Simulation summary

Calculations on a slab model of the (111) surface of Rh (metallic rhodium) (≈9 Å thick, Rh → Co substitution at the outermost Rh sites) with revPBE yield a theoretical energy gap of 0.00 eV. With optB86b-vdW, we obtain for a nanosheet of Mo<sub>3</sub>Se<sub>5</sub>Te in Cm, no. 8 (2-layer-thick film) a theoretical energy gap of 1.06 eV. Calculations on GaS (gallium monosulfide) in R-3m, no. 166 with HSE06@PBE yield a theoretical energy gap of 2.39 eV. As measured, GaS (3-layer polytype, R-3m) has a band gap of 2.55 eV (film, room-temperature photoluminescence). Calculations on the Mg<sub>3</sub>ZnS<sub>4</sub>(110) surface in P4/mmm, no. 123 (12.7 Å thick film) with HSE06@PBE yield a theoretical energy gap of 2.36 eV. With HSEsol, we obtain for SnBiSbTe<sub>4</sub> in R3m, no. 160 a theoretical energy gap of 0.43 eV. Calculations on SnSi<sub>3</sub> in R3m, no. 160 with PBEsol (remark: doubtful: the gap is so narrow that the bands may be crossed or inverted) yield a theoretical energy gap of 0.07 eV. With HSE06@PBE, we obtain for Ba<sub>2</sub>ZnO<sub>3</sub> in C2/c, no. 15 a theoretical energy gap of 4.67 eV. Calculations on a nanosheet of orthorhombic germanium(II) sulfide (2-layer-thick film) with rev-vdW-DF2 yield a theoretical energy gap of 1.41 eV. As measured, GeS (Pnma) has a band gap of 1.6 eV (nanostructure, 60 layers, absorption edge). Calculations on a (11-20)-oriented surface of SiC (carborundum) in P3m1, no. 156 (4.6 Å thick film) with HSE06 yield a theoretical energy gap of 0.00 eV. As measured, bulk SiC (4H, P63mc) has a band gap of 3.26 eV (300 K). Calculations on the β-iron monoboride(010) surface (4.4 Å thick film) with r2SCAN yield a theoretical energy gap of 0.00 eV. Measurements on bulk FeB (Pnma) find a band gap of 0 eV (a metal, no gap). With LAK, we obtain for CdHgS<sub>2</sub> in R3m, no. 160 a theoretical energy gap of 0.84 eV. Calculations on icosahedral boron arsenide (B<sub>6</sub>As) with HSE06@PBE yield a theoretical energy gap of 3.42 eV. Experiment gives B6As (R-3m) a band gap of 3.47 eV (0 K, photoluminescence at 8-294 K). Calculations on the MnNiAl(11-20) surface in P6<sub>3</sub>/mmc, no. 194 (8.3 Å thick film) with LDA yield a theoretical energy gap of 0.00 eV. With LDA, we obtain for the wurtzite zinc(II) oxide(10-10) surface (8.5 Å thick film) a theoretical energy gap of 1.02 eV. When bulk ZnO (adamantine, P63mc) is measured, the band gap is 3.3 eV (300 K). With PBE, we obtain for the (100) surface of beta-Ga2O3 in C2/m (11.9 Å film) a theoretical energy gap of 2.23 eV. Experiment gives bulk Ga2O3 (β, C2/m) an optical gap of 4.7 eV (single crystal, (100) face, UV transmission). Calculations on the InGaAlN<sub>3</sub>(001) surface in P2<sub>1</sub>, no. 4 (4.9 Å thick film) with PBE+D3 yield a theoretical energy gap of 1.39 eV.